[PBE] gamma-AlTi [#123]: lowest Γ-point phonon frequency excluding acoustic modes (imaginary reported as negative) = 262.1 cm-1
[PBE] GaAl4P5 [Imm2], +1% uniaxial strain along [010]: directionally averaged hole effective mass (harmonic mean) = 0.319 m_e, strain energy E_s = 0.803 meV per atom, longitudinal stress in uniaxial tension (+) or compression (−) = 1.227 GPa
[PBE] AlGaP₂ [#115], (001) plane strained biaxially by +0.5%: static dielectric constant κ = 11.7
[B3LYP] kesterite SnZnCu₂S₄, (001) plane strained biaxially by +3%: calculated band gap E_g = 1.38 eV
[HSE06@PBE] AlGa₂LuS₆ [#146]: calculated band gap E_g = 1.96 eV
[PBE] SnTi₂Pb₃O₉ [#6]: lattice constant a = 6.247 Å, b-axis length = 3.863 Å, c-axis length = 9.144 Å, ρ_calc = 7.419 g/cc, average distance from each atom to its closest neighbor = 2.026 Å, lattice parameter β (conventional cell) = 96.21 degrees
[PBEsol] NiCoFe [#156]: ρ_calc = 9.042 g/cc, average distance from each atom to its closest neighbor = 2.456 Å, lattice constant a = 2.456 Å, c-axis length = 6.096 Å, ⟨d⟩ from the Ni site to its 12 NNs = 2.463 Å
[r2SCAN] Cu2PtNi [Cmmm] (remark: doubtful): DOS within ~0.2 eV of E_F = 0.724 states/eV per atom, spin polarization P close to the Fermi level = -52.00 %
[HSE06] Cd4TeSe2S [P-42m]: calculated band gap E_g = 1.16 eV
[r2SCAN] CdPb₃Te₄ [#139]: atomic volume = 33.2 Å3/atom
[HSE06@PBE] cubic perovskite YAlO3 [Pm-3m], at 10 GPa: calculated minimum direct energy gap = 5.435 eV
[LDA] rutile SnO₂ [#136], +3% uniaxial deformation along [001] (remark: without LO-TO splitting): highest phonon wavenumber at q = 0 (without LO–TO splitting) = 743 cm-1 [experimental value: unstrained SnO2 (rutile, P42/mnm): highest zone-centre phonon = 776 cm⁻¹ (single crystal, B2g, Raman)]
[PBEsol] ZnCd₃S₂Se₂ [#160], (112̄0) plane strained biaxially by +1.5%: (112̄0) out-of-plane strain = -1.468 %
[GW (G0W0 from PBE)] GeSi₃O₈ [#71]: calculated band gap E_g = 6.59 eV
[PBEsol] Zr2NiZnGe2 [Immm], -2.4% biaxial strain in the (010) plane: DOS within ~0.2 eV of E_F = 0.443 states/eV per atom, strain energy E_s = 16.87 meV per atom, average in-plane normal stress (+ tensile, − compressive) = -7.042 GPa
[MS2] gray antimony (Sb), -0.5% uniaxial deformation along [112̄0]: calculated band gap E_g = 0.00 eV [experimental value: unstrained Sb (amorphous): band gap = 0.1 eV]
[PBEsol] GeC₂O₆ [#21]: atomic volume = 10.5 Å3/atom
[LDA] LiPdGa2 [P4/mmm], P4/mmm order with 67% unlike pairs: calculated band gap E_g = 0.00 eV
[PBEsol] In₄As₃P [#215]: atomic volume = 27.5 Å3/atom
[PBEsol] Al₄InN₅ [#166], -2.25% biaxial strain parallel to (0001), zero out-of-plane strain: calculated band gap E_g = 2.94 eV [experimental value: Al0.8In0.2N (alloy, P63mc): band gap = 4.44 eV (film, in the basal plane, 300 K, spectroscopic ellipsometry)]
[PBEsol] NbTaLi₂O₆ [#146]: heat of formation = -2.67 eV per atom
[MACE-MPA-0 (machine-learned potential)] PbSi₃C₄ [#156], -0.75% uniaxial deformation along [112̄0] (remark: without LO-TO splitting): highest phonon wavenumber at q = 0 (without LO–TO splitting) = 785 cm-1
[r2SCAN] rock-salt ScN: calculated band gap E_g = 0.28 eV [experimental value: band gap = 1.2 eV (rock salt, ARPES)]
[r2SCAN] GeC [#186], cell parameters taken from SiC: calculated band gap E_g = 2.62 eV